Calculations on C4H4Br2 (space group P-1) with rVV10 yield a mean electron effective mass of 1.23 m_e. With HSE, we obtain for Ca2Cs2PAs (space group I-4m2) a density of 3.453 g/cm³, a mean distance to the nearest neighbour of 3.190 Å, a lattice constant a of 10.29 Å and a lattice constant c of 16.42 Å. With HSE, we obtain for Mo4Co2NiRu intermetallic (space group Pmm2) (remark: doubtful: it includes the strain energy of another functional's geometry) a formation energy of 0.33 eV/atom. With rVV10, we obtain for Sn3VS7Se (space group P3m1) (-2% biaxial strain in the (0001) plane) a strain normal to the (0001) plane of 2.090 %. Calculations on Mg4RhAu intermetallic (space group Cmmm) with GGA-PBEsol yield a density of states within about 0.2 eV of the Fermi level of 0.402 states/eV per atom. Calculations on NiPtAl2 intermetallic (space group P4/mmm) (+3% shear strain between [100] and [001]) with DFT-LDA yield a density of states within about 0.2 eV of the Fermi level of 0.403 states/eV per atom, a mean Fermi velocity of 6.765 10⁵ m/s, an energy relative to the unstrained cell of 4.057 meV/atom and a shear stress of 3.404 GPa. With DD-RSH-CAM, we obtain for the lithium platinum bromide Li2PtBr6 (space group Fm-3m) a calculated band gap of 2.81 eV. With AM05, we obtain for the calcium gold gallium germanide Ca2Au4GaGe3 (space group P-4m2) a volume of 20.1 Å³/atom. Calculations on Fe2Pd3Ni3 intermetallic (space group Pmmm) with MACE-MPA-0 (machine-learned potential) yield a bulk modulus of 178 GPa. Calculations on the silver aluminum sulfide AgAlS2 (space group Pna21) (+1.5% uniaxial strain along [001]) with r2SCAN+SOC yield a mean electron effective mass of 0.24 m_e. With GGA-PBEsol, we obtain for TaNi3AlGa intermetallic (space group Pmma) a formation energy of -0.45 eV/atom. With HSE, we obtain for Cd4GeSiO8 (space group P2/m) a calculated band gap of 2.43 eV. With MS0, we obtain for the lead cadmium sulfide Pb3CdS4 (space group Pmm2) a hole mass (harmonic mean over directions) of 0.137 m_e. Calculations on the magnesium lanthanum tantalum oxide Mg2LaTaO6 (space group R-3) (+1% uniaxial strain along [11-20]) with r²SCAN yield a volume of 12.9 Å³/atom. Calculations on the strontium iron iridium germanide Sr2FeIr4Ge3 (space group P-4m2) with GGA-PBEsol yield a net magnetic moment of 0.31 μB/atom. Calculations on V2CrIr9 intermetallic (space group P4/mmm) with r²SCAN yield a net magnetic moment of 0.15 μB/atom. With GGA-PBEsol, we obtain for YNiIn5 intermetallic (space group P4/mmm) a density of states within about 0.2 eV of the Fermi level of 0.453 states/eV per atom. With HSE, we obtain for Sb3Se3O (space group P63/m) (remark: doubtful: it includes the strain energy of another functional's geometry) a formation energy of -0.36 eV/atom. With r2SCANh, we obtain for Ga6InP4Sb3 (space group Cm) a calculated band gap of 0.83 eV. With r²SCAN, we obtain for NpSbTe (space group P4/nmm) a net magnetic moment of 1.32 μB/atom. With HSE06+D3, we obtain for C14H4Br10 (space group P-1) a volume of 18.7 Å³/atom. When C14H4Br10 (P-1) is measured, the volume is 17.65 Å³/atom (273 K, diffraction). With GGA-PBEsol, we obtain for Ba2In2O5 (space group P21/c) a calculated smallest direct gap of 2.020 eV. Experiment gives Ba2In2O5 (Ima2) an optical gap of 2.94 eV (at an unstated temperature, by diffuse reflectance spectroscopy, on a polycrystal). With r²SCAN, we obtain for Fe3Au5CoNi intermetallic (space group Pm) (on the lattice of Fe3Pt5CoNi) a net magnetic moment of 1.17 μB/atom. Calculations on C3H20Cl2N2O5Pt (space group P-1) (at 0.5 GPa) with r2SCAN+D3(BJ) yield a lattice constant a of 6.245 Å, a lattice constant c of 13.01 Å, a density of 2.518 g/cm³, a mean distance to the nearest neighbour of 1.136 Å, a shortest distance from Pt to its first shell of neighbours of 2.001 Å and a longest distance from Pt to its first shell of neighbours of 2.588 Å. In the lab, C3H20Cl2N2O5Pt (P-1) shows a = 6.197, b = 8.163, c = 12.978 Å (single crystal, 150 K, single-crystal X-ray diffraction, on the paper's own axes).